Simulation summary

Task: estimate the GAM result for Al4NP2As (space group Pm).
Answer: computed direct band gap 0.155 eV

Task: estimate the GW (G₀W₀@r2SCAN) result for Ba3As2Sb (space group P-62m).
Answer: computed direct band gap 1.320 eV

Task: estimate the HSE06+D3(BJ) result for C2H6Mg (space group P21/c).
Answer: computed direct band gap 3.594 eV and harmonic mean of the directional hole effective masses 3.079 mₑ

Task: estimate the PBEsol result for AuRhSe2 (space group P63/mmc) (under +2.25% shear between [0001] and [11-20]) (remark: doubtful: the gap is so narrow that the bands may be crossed or inverted).
Answer: computed direct band gap 0.603 eV

Q: What does PBE0 give for C6Br4O6Ru2 (space group C2/m) (pressurized to 8 GPa)?
A: The computed direct band gap is 4.124 eV.

Q: What does vdW-DF give for HfGeSi2O8 (space group P3) (+1.6% (0001) biaxial strain)?
A: The computed direct band gap is 4.665 eV.

Task: estimate the MGGAC result for wolframite-type InNbO4 (ε_biax = +2% in the (001) plane, all other strains zero).
Answer: computed direct band gap 4.025 eV

Task: estimate the r2SCAN0 result for Zr3TiS8 (space group R-3m).
Answer: computed direct band gap 2.253 eV

Q: What does HSE06+D3(BJ) give for C16H10ZnN4O2 (space group P-1) (pressurized to 3 GPa)?
A: The computed direct band gap is 3.241 eV and the harmonic mean of the directional hole effective masses is 1.675 mₑ.

Q: What does SOGGA give for K4InBrCl4 (space group Cm)?
A: The computed direct band gap is 3.161 eV.

Q: What does HSE06+D3 give for C6H8O4 (space group P1) (+2.4% biaxial strain in the (010) plane)?
A: The computed direct band gap is 5.106 eV.

Task: estimate the HSE06 result for beta-MoSi2 (space group P6222) (-1% uniaxial strain along [11-20]).
Answer: computed direct band gap 1.114 eV, median photon energy of the optical transitions 4.258 eV, strain energy Es 1.843 meV per atom and uniaxial stress (tension positive) -4.347 GPa

Task: estimate the HSE06 result for LiAlSe2 (space group I-42d).
Answer: computed direct band gap 3.948 eV
Experiment gives LiAlSe2 (Pna21) a band gap of 3.6 eV (powder, optical band gap).

Q: What does sX-LDA give for SbOCl (space group P4/nmm)?
A: The computed direct band gap is 3.268 eV.

Task: estimate the HSE06 result for alpha-PbO2-type GeO2.
Answer: computed direct band gap 4.064 eV, Hill shear modulus 149.6 GPa, E_VRH 378.2 GPa, isotropic Poisson ratio (VRH) 0.264, aggregate compressional wave velocity VP 8.556 km/s and vt (polycrystal) 4.845 km/s
Experiment gives GeO2 (amorphous) a transverse speed of sound of 2.21 km/s (290 K). Experiment gives GeO2 (amorphous, glass) a Young's modulus of 43.3 GPa. Experiment gives GeO2 (amorphous, vitreous) a shear modulus of 18.1 GPa (298 K) and a Poisson's ratio of 0.197 (298 K). Experiment gives GeO2 (rutile, P42/mnm) a band gap of 4.68 eV and a longitudinal speed of sound of 8.56 km/s (298 K).

Task: estimate the HSE06 result for Ag2GeSSe2 (space group Cmc21) (ε_biax = +2.4% in the (001) plane, all other strains zero).
Answer: computed direct band gap 1.385 eV, strain energy Es 8.914 meV per atom and average in-plane stress (σxx + σyy)/2 (tensile > 0) 2.201 GPa

Task: estimate the TASK result for C8H12 (space group C2/c) (pressurized to 4 GPa).
Answer: computed direct band gap 7.397 eV

Task: estimate the GW (G₀W₀@PBE) result for Ga4AlAs5 (space group I-4) (+1.5% (001) biaxial strain).
Answer: computed direct band gap 1.303 eV
Measurements on Al0.2Ga0.8As (alloy, F-43m) find a band gap of 1.7 eV (film, host layers of quantum well solar cell).

Q: What does HSE06+D3(BJ) give for C32H34N2O2Te2 (space group P-1)?
A: The computed direct band gap is 1.348 eV and the harmonic mean of the directional hole effective masses is 2.825 mₑ.

Q: What does HISS give for LiSc2BiO6 (space group R3) (ε_biax = -2.25% in the (0001) plane, all other strains zero)?
A: The computed direct band gap is 5.010 eV and the harmonic mean of the directional hole effective masses is 1.686 mₑ.

Task: estimate the HSE06 result for Hg2Cd3Te5 (space group R3m).
Answer: computed direct band gap 0.696 eV

Task: estimate the HSE06 result for CaYPTe (space group R3m) (at the lattice parameters of CaLaPTe).
Answer: computed direct band gap 2.437 eV

Task: estimate the MS-B86bl result for Ba2LaTaO6 (space group C2/m) (+1% [100] uniaxial strain).
Answer: computed direct band gap 3.946 eV

Q: What does GW (G₀W₀@LDA) give for W2S2SeTe (space group P3m1) (-1% (0001) biaxial strain)?
A: The computed direct band gap is 1.791 eV.